* RuCoSn2 (space group P21, monoclinic): DFT (PBE) largest spin moment on one atom 0.950 μB
* B5P2As2Sb (space group Imm2, orthorhombic): DFT (PBEsol) longitudinal speed of sound in a polycrystal 8.082 km/s, transverse speed of sound in a polycrystal 5.147 km/s, elastic Debye temperature 706.6 K
* Al3Ta3As8 (space group P-6, hexagonal): PET-OMat-S (machine-learned potential) lowest optical phonon at the zone centre (negative if imaginary) -131.0 cm⁻¹
* ordered GaP0.8As0.2 (space group R3m, rhombohedral): DFT (PBEsol) (remark: without LO-TO splitting) highest zone-center phonon 379 cm-1
* NiSi2 (space group Fm-3m), +3% biaxial strain in the (111) plane: CHGNet 0.3.0 (machine-learned potential) energy relative to the unstrained cell 0.305 meV/atom, mean in-plane stress, positive in tension 1.852 GPa
* As2Se3, sheet, εxx = +2.4%, other strain components zero, x ∥ shortest lattice vector: DFT (LDA) energy relative to the unstrained cell 3.630 meV/atom, uniaxial stress, positive in tension 1.589 N/m
* MnS (space group P63/mmc, hexagonal), at 9 gigapascals: WC (remark: doubtful) mean Fermi velocity 2.593 10⁵ m/s
* GaP (space group R-3m, rhombohedral), (0001) plane strained biaxially by -0.75%: MACE-MPA-0 (machine-learned potential) volume 20.4 Å³/atom [measured: unstrained GaP (F-43m): volume = 20.24 Å³/atom (diffraction)]
* TiTa2CN2 (space group P-6m2, hexagonal): DFT (PBEsol) spin polarisation near the Fermi level 0.94 %, Drude plasma energy (mean over directions) 4.250 eV, Drude plasma energy (in the basal plane) 4.720 eV, Drude plasma energy (along c) 3.105 eV, resistivity times mean free path, ρλ (mean over directions) 10.20 10⁻¹⁶ Ω m², resistivity times mean free path, ρλ (in the basal plane) 8.761 10⁻¹⁶ Ω m²
* Ti3ReS5Se3 (space group P3m1, trigonal), at the lattice parameters of Mo3ReS5Se3: vdW-DF-cx density of states within about 0.4 eV of the Fermi level 0.567 states/eV per atom, largest spin moment on one atom 0.000 μB
* ordered Sb2Se0.5S0.5 (space group Pc, monoclinic): DFT (r2SCAN) density of states within about 0.4 eV of the Fermi level 0.451 states/eV per atom
* CaMg4Sc (space group P-6m2, hexagonal): DFT (PBEsol) (remark: doubtful) density of states within about 0.4 eV of the Fermi level 0.936 states/eV per atom
* ZrTi2MoSi8 (space group C222, orthorhombic): DFT (PBEsol) density of states within about 0.4 eV of the Fermi level 0.346 states/eV per atom
* InGaAlP3 (space group P3m1, trigonal), (0001) plane strained biaxially by +2%: HSE06@PBE calculated smallest direct gap 1.747 eV
* Al8C3Si3 (space group C2/m, monoclinic): PET-OMat-S (machine-learned potential) bulk modulus 92 GPa
* Fe6GaBi (space group P-6m2, hexagonal), magnetic ordering: ferromagnetic: DFT (PBE) magnetic moment 1.78 μB/atom
* KLaZr2O6 (space group Pmm2, orthorhombic): HSE06@PBE calculated band gap 5.33 eV
* Ca2TiSnO6 (space group P4/mmm): DFT (PBEsol) electron effective mass 0.63 m_e
* D03 LaMg3: SCAN volume 26.3 Å³/atom [measured: volume = 26.29 Å³/atom (diffraction)]
* AgAuS (space group Fddd, orthorhombic), (001) plane strained biaxially by -2.4%: DFT (PBEsol) lattice constant a 9.325 Å, lattice constant b 9.746 Å, lattice constant c 10.60 Å, density 9.288 g/cm³, mean distance to the nearest neighbour 2.421 Å, shortest distance from S to its first shell of neighbours 2.313 Å [measured: unstrained AgAuS (petrovskaite): density = 9.44 g/cm³ (X-ray density)]
* PtPdSi2 (space group P21/m, monoclinic), (001) plane strained biaxially by -3%: DFT (PBEsol) density of states within about 0.2 eV of the Fermi level 0.260 states/eV per atom, energy relative to the unstrained cell 23.25 meV/atom, mean in-plane stress, positive in tension -8.692 GPa
* hexagonal diamond Si, (0001) plane strained biaxially by -0.75%: MACE-MPA-0 (machine-learned potential) energy relative to the unstrained cell 1.508 meV/atom, mean in-plane stress, positive in tension -1.586 GPa
* Al3Nb3N8 (space group P-6, hexagonal): DFT (PBEsol) electron effective mass 0.83 m_e
* AlNbO4 (space group P-4m2, tetragonal): DFT (PBEsol) (remark: doubtful) electron effective mass 0.66 m_e